Simulation summary

According to r2SCANh, UW7Sb16O48 [P1] has a density ρ of 6.80 g/cm^3 and an E_compound − E_competing phases of 12 meV/atom.

According to r2SCAN, FeGaNb4 [P4/mcc] has a shear modulus μ of 94 GPa and a modulus of elasticity of 239 GPa.

According to HSEsol, Cu16InPSe24Sn8Te7Zn7 [Cm] has an E_form of -0.45 eV atom⁻¹.

At the r2SCAN+rVV10 level, CaMgS4Sn [Pnma] shows a density ρ of 3.07 g/cm^3, an E_compound − E_competing phases of 17 meV/atom and a cohesive energy (E_coh) of 4.22 eV atom⁻¹.

At the r2SCAN level, Al8NiSc2 [P4/mmm] shows a total magnetic moment per atom of 0.00 Bohr magnetons per atom.

At the r2SCAN level, F30GeHfMg4Sn4 [P1] shows a shear modulus μ of 24 GPa and a modulus of elasticity of 55 GPa.

According to r2SCAN, ordered Na0.5Li1.5O [P4/nmm] has an average volume per atom of 8.9 Å³ per atom.

At the learned potential, on a structure that it relaxed and DFT didn't level, the (100) face of AsCu3 [I-43d] shows a H adsorption energy from a machine-learned potential (geometry optimized with that potential, not DFT) of -0.41 eV, a ML-potential ΔE_ads(CH3) on the ML-relaxed, not DFT-relaxed, structure of 0.59 eV and a MLIP adsorption energy of H relative to that of CH3 (MLIP-relaxed structure, no DFT relaxation) of -1.00 eV.

At the HSE06+D3 level, AsMgRb [P4/nmm] shows an average volume per atom of 26.6 Å³ per atom.

At the r2SCAN+rVV10 level, In7P8Tl [F-43m] shows a total magnetic moment per atom of 0.00 Bohr magnetons per atom.

At the the study of doping limits (r2SCAN, against HSE06's band edges) level, BiS6Sc3 [Ia-3] shows a p-type pinning energy relative to the VBM of -0.14 eV, an n-type dopability limit below the conduction-band minimum (CBM) of 0.35 eV and a max(n-type doping limit below CBM, p-type doping limit above VBM) of 0.35 eV.

According to HSE06, Sr2Mn2O4Se [Pnma] has a calculated energy band gap of 2.89 eV.

According to r2SCAN, GeO5Pb3 [Pmc21] has an average volume per atom of 16.3 Å³ per atom. When GeO5Pb3 (P21) is measured, the volume is 16.69 Å³/atom (diffraction).

According to r2SCAN, MgO3V [P-1] (no spin) has a density ρ of 4.16 g/cm^3 and a cohesive energy (E_coh) of 5.74 eV atom⁻¹.

According to r2SCAN+U, Cu16Gd7O32Zn [P1] has a shear modulus μ of 63 GPa and a modulus of elasticity of 166 GPa.

According to r2SCAN+rVV10, a neutral v_Cd center in Cd3K2Te4 [P-3m1] (Cd-rich) has a formation enthalpy of 2.09 eV.

At the r2SCAN level, the (101) face of Ca4S5Sn [C2/m] shows a surface formation energy of 0.42 J/m2.

According to r2SCAN+D4, the (10-11) surface of LiSbS2 [R-3] has a surface formation energy of 0.29 J/m2.

At the r2SCAN level, the (010) face of Cu2RbS2Se2V [Ama2] shows a surface formation energy of 0.15 J/m2.

At the r2SCAN level, As4Sn5Sr [P2/m] shows a calculated energy band gap of 0.00 eV.

At the r2SCAN level, the (0001) face of B4FMg2Re [R-3m] (remark: perhaps lowered by a distortion) shows a surface formation energy of 0.48 J/m2.

According to r2SCAN+rVV10, C9CsGaTe2 [Fmmm] has an E_form of -0.23 eV atom⁻¹.

At the HSE06+D3 level, Bi3Al3W2Se13 [P312] shows a calculated direct gap Eg^dir of 1.18 eV, a bandgap calculated with spin–orbit coupling (SOC) of 0.96 eV, a density ρ of 6.82 g/cm^3 and an E_compound − E_competing phases of 101 meV/atom.

At the r2SCAN level, Ge3SiV4Zr4 [P4mm] shows a total magnetic moment per atom of 0.00 Bohr magnetons per atom.

At the r2SCAN level, the (10-11) face of GaInO3 [R-3] shows a surface formation energy of 1.33 J/m2.

According to r2SCAN+rVV10, AgAlI4 [Pnma] has a density ρ of 4.66 g/cm^3 and a cohesive energy (E_coh) of 2.72 eV atom⁻¹.

At the PET-MAD, by classical dynamics level, HfMgN4Zr2 [P4/mmm] (temperature: 1600) shows a mean αL (300–1600 K) from uMLIP molecular dynamics of 9.3 10⁻⁶/K.

At the Slack's formula on r2SCAN+U's elastic constants level, GeMo31O47N [P1] shows a κL (Slack, 300 K) of 1.0 W/mK.

According to r2SCAN, Cu3Au-type NiPt3 has a density ρ of 18.73 g/cm^3, an E_compound − E_competing phases of 13 meV/atom, a cohesive energy (E_coh) of 5.51 eV atom⁻¹ and a D(EF) of 1.30 per eV per atom.

According to r2SCAN, Nb10ZnAl4 [P2/m] has an average energy of a set of vacancies of 2.70 eV.

According to r2SCAN, the (0001) face of BeCo3Ge3Ni2 [P63/mcm] has a surface formation energy of 1.36 J/m2.

According to r2SCAN, Gd7O20Ti5 [Pm] (remark: the magnetic order is undecided) has a total magnetic moment per atom of 0.19 Bohr magnetons per atom.